Calculated properties

Calculations on Hf₂CrRh [P4/mmm, tetragonal] with PBEsol yield an electronic density of states near the Fermi level (within about 0.2 eV) of 0.732 states/eV per atom, an average band velocity magnitude at E_F of 2.974 10⁵ m/s, a spin polarization near the Fermi level of -45.60 %, a G_Hill of 72.34 GPa, a Hill Young's modulus E_H of 190.4 GPa and an elastic modulus C11 of 258.1 GPa. Calculations on AgCu₄ [I4/mmm, tetragonal] with r2SCAN yield an electronic density of states near the Fermi level (within about 0.2 eV) of 0.286 states/eV per atom. With LDA, we obtain for L10 NiFe an electronic density of states near the Fermi level (within about 0.2 eV) of 0.619 states/eV per atom, an average band velocity magnitude at E_F of 4.855 10⁵ m/s, a spin polarization near the Fermi level of -46.48 % and a maximum local spin moment of 2.697 μB. When NiFe (alloy, Fm-3m) is measured, the ordered moment is 2.6 μB (for Fe, neutron diffuse scattering). Calculations on the (100) ZrNb₂VN₄ surface [Imm2, orthorhombic] (7.4 Å thin film) with r2SCAN yield an electronic density of states near the Fermi level (within about 0.2 eV) of 0.545 states/eV per atom. Calculations on the (010) ZrPd₂Si₂ surface [Cmc2₁, orthorhombic] (22.4 Å thin film) with r²SCAN+D3(BJ)-ATM+SOC yield an electronic density of states near the Fermi level (within about 0.2 eV) of 0.425 states/eV per atom. With r²SCAN+SOC, we obtain for Au₈Sn [I4/mmm, tetragonal] (remark: doubtful) an electronic density of states near the Fermi level (within about 0.2 eV) of 0.302 states/eV per atom. With PBEsol, we obtain for the (001) Rh₂B surface [Pnnm, orthorhombic] (9.4 Å thin film) an electronic density of states near the Fermi level (within about 0.2 eV) of 1.095 states/eV per atom. Calculations on Mg2Zn3Al2 [C2/m] with HSE06 yield an electronic density of states near the Fermi level (within about 0.2 eV) of 0.266 states/eV per atom. With r²SCAN+SOC, we obtain for the (001) CsF₂ surface [I4/mmm, tetragonal] (7.1 Å thin film) an electronic density of states near the Fermi level (within about 0.2 eV) of 1.871 states/eV per atom. Calculations on the (001) surface of CaNi4Si6 [I-42m] (12.6 Å film) with PBEsol yield an electronic density of states near the Fermi level (within about 0.2 eV) of 0.350 states/eV per atom. With WC, we obtain for the (110) Sc₃PdNi₂ surface [P4/mmm, tetragonal] (4.5 Å thin film) an electronic density of states near the Fermi level (within about 0.2 eV) of 0.712 states/eV per atom. With mTASK, we obtain for a (0001)-cut slab of Co₃Pd (approximately 8 Å thick, with W on the outermost Pd sites) an electronic density of states near the Fermi level (within about 0.2 eV) of 0.790 states/eV per atom, a spin polarization near the Fermi level of -51.41 % and a maximum local spin moment of 1.919 μB.